{"compound": "K2LiAlF6", "space_group": "P-3m1", "method": "r²SCAN", "cell volume per atom [Å³/atom]": 13.3, "measured": "K2LiAlF6 (Fm-3m): volume 12.06 Å³/atom (diffraction)"}
{"compound": "RbBS8", "space_group": "C2", "method": "r²SCAN", "magnetic moment per atom [Bohr magnetons per atom]": 0.00}